| Compound | Symmetry | Case | experiment | Method | Atomic volume [Å³/atom] |
|---|---|---|---|---|---|
| RuPtCuAl₃ | Amm2 | - | - | DFT-r2SCAN | 14 |
| Cr₂Tl | I4/mmm | - | - | optB86b-vdW | 15 |
| SrNbO₃ | P4/mbm | - | SrNbO3 (Pnma): volume 13.07 Å³/atom (diffraction) | DFT-PBEsol | 13 |
| Ba2PtAu | Amm2 | at 6 GPa | - | r²SCAN+SOC | 28 |
| Cs₂TaSBr₅ | I4mm | - | - | rev-vdW-DF2 | 34 |
| TiWMo₂Si₈ | Pmmm | - | - | DFT-r2SCAN | 14 |
| Cd4Se3Te | Pm | - | - | PET-OMat-S+D3(BJ) (machine-learned potential) | 30 |
| Y₃AgZn₂ | P3̄m1 | - | - | DFT-PBEsol | 22 |
| alpha-cristobalite GeO2 | P41212 | - | GeO2 (P42/mnm): volume 9.22 Å³/atom (diffraction) | DFT-HSE06 | 16 |
| In₂GaAl₂Sb₅ | R3m | under 1 GPa pressure | - | DFT-r2SCAN | 31 |
| Sn₃CSi | R3m | - | - | HSEsol | 23 |
| PdPt₃Zn₄ | P4/mmm | - | - | DFT-r2SCAN | 14 |
| La2Ge2Se | R-3m | at 6 GPa | - | DFT-PBEsol | 23 |
| LaAg₂In₂ | Fmmm | - | - | DFT-PBEsol | 24 |
| CsGeSe3 | P-1 | - | CsGeSe3 (Pna21): volume 34.02 Å³/atom (293 K, diffraction) | DFT-PBEsol | 33 |
| PbZn₃Se₄ | P4̄3m | - | - | DFT-PBEsol | 26 |
| TaPtAl | I4mm | - | - | SOGGA | 15 |
| LuTi₂Al₂Ga₂ | Imm2 | - | - | DFT-PBEsol | 17 |
| ordered Si₀.₅Ge₀.₁₂₅Sn₀.₃₇₅ | P2 | - | - | DFT-PBEsol | 25 |
| Hg4STe3 | C2/m | - | - | MACE-MPA-0 (machine-learned potential) | 28 |
| In₃AlAs₃Sb | R3m | - | - | DFT-r2SCAN | 29 |
| SrLa2AlC | P4/mmm | - | - | optB86b-vdW | 28 |
| Ti4O | Pm-3m | - | - | DFT-r2SCAN | 14 |
| Cu₇Te | Fm3̄m | - | - | vdW-DF3-opt1 | 13 |
| V4Mo3W | Fmmm | - | - | DFT-PBEsol | 14 |
| MgGaN | P4/nmm | - | - | DFT-HSE06 | 13 |
| BaHfSe₃ | R3̄c | - | - | SCAN+rVV10 | 28 |
| Cu₂In₂SO₃ | Cm | - | - | DFT-PBEsol | 14 |
| calcite-type magnesium carbonate | - | - | volume 9.32 Å³/atom (diffraction) | DFT-PBEsol | 9 |
| ordered RbCl₀.₂I₀.₈ | Immm | - | - | rev-vdW-DF2 | 47 |
| V₃Cr | P4/mmm | - | - | DFT (LDA) | 12 |
| SrMgAu₂In₂ | P3̄m1 | - | - | DFT-PBEsol | 24 |